## Au3PS3 [R3c]
GGA-PBEsol results
static dielectric constant: 11

## HfGeO4 (hafnium germanate) [No. 65]
GGA-PBE results
remark: doubtful
static dielectric constant: 22

## ScGaAl6N8 [F-43m]
GGA-PBEsol results
static dielectric constant: 9

## Mg2CdC3N6 [No. 12]
GGA-PBEsol results
static dielectric constant: 10

## InF3 [R-3c]
r²SCAN results
static dielectric constant: 6

## Sc2InGaO6 [No. 146]
GGA-PBEsol results
static dielectric constant: 18

## antifluorite dilithium oxide
GGA-PBEsol results
static dielectric constant: 7
experiment: static permittivity = 6 (at 7-15 GHz, before irradiation, microwave cavity perturbation)

## HfZrO4 [I41/a]
GGA-PBEsol results
static dielectric constant: 55
experiment: Hf0.5Zr0.5O2 (orthorhombic Pca2_1 (ferroelectric), Pca21): static permittivity = 32 (film, 10 nm, 300 K, capacitance-electric field measurement)

## InSbSTe2 [No. 160]
PBE+D3(BJ) results
remark: doubtful
static dielectric constant: 106

## HfZrTi2O8 [No. 6]
GGA-PBEsol results
static dielectric constant: 11

## CdMgZn2Te4 [No. 6]
GGA-PBEsol results
remark: doubtful
static dielectric constant: 10

## LaGe2NbO8 [No. 119]
GGA-PBEsol results
static dielectric constant: 20

## Zr4Co4BiSb3 [P-43m]
GGA-PBE results
remark: doubtful
static dielectric constant: 29

## HfZrTiGeO8 [No. 3]
GGA-PBEsol results
static dielectric constant: 18

## Ga2Al2P3As [Cm]
r²SCAN results
static dielectric constant: 11

## Cs3RbBr2I2 [No. 107]
GGA-PBEsol results
static dielectric constant: 8

## ellisite (Tl3AsS3)
GGA-PBE results
static dielectric constant: 21

## YScIn2N4 [No. 8]
GGA-PBE results
remark: doubtful
static dielectric constant: 51

## La2AlGaO6 [No. 148]
GGA-PBEsol results
static dielectric constant: 30

## defect chalcopyrite cadmium indium selenide
GGA-PBEsol results
remark: doubtful
static dielectric constant: 12

## Li4Zn4As3P [P-43m]
r²SCAN results
static dielectric constant: 15

## Ba4ICl7 [No. 6]
r²SCAN results
static dielectric constant: 11

## Cd4HgS5 [No. 119]
GGA-PBE results
remark: doubtful
static dielectric constant: 13

## Mg2SnGeO6 [No. 146]
GGA-PBE results
static dielectric constant: 12

## MgZn4S5 [No. 44]
GGA-PBEsol results
static dielectric constant: 9

## AlIn3S6 [R3]
GGA-PBEsol results
remark: doubtful
static dielectric constant: 19

## MgAl2Se4 spinel
GGA-PBEsol results
static dielectric constant: 12

## Sc2BiAlO6 [No. 148]
GGA-PBE results
static dielectric constant: 26

## MgCdTe2 [No. 156]
GGA-PBEsol results
remark: doubtful
static dielectric constant: 9

## HfSnS4 [No. 4]
GGA-PBEsol results
remark: doubtful
static dielectric constant: 27

## AlGa2BN4 [No. 38]
GGA-PBEsol results
static dielectric constant: 18

## ThOSe (thorium oxide selenide) [No. 129]
GGA-PBEsol results
remark: doubtful
static dielectric constant: 25